Within PBEsol+D3(BJ), CsKAg2Te2 [P-3m1] is found to have a volume per atom of 30.8 Å3/atom.
Within DFT-r2SCAN, Ca1 Mn1 O6 Si2 [R-3] is found to have a volume per atom of 12.6 Å3/atom. Measurements on Ca1 Mn1 O6 Si2 (C2/c) find a volume of 11.65 Å³/atom (diffraction).
Within r2SCAN+SOC, Ca1 Mg1 S2 [R-3m] is found to have a volume per atom of 20.3 Å3/atom.
Within DFT-r2SCAN, C1 Ga2 O1 [P-4m2] is found to have a volume per atom of 12.2 Å3/atom.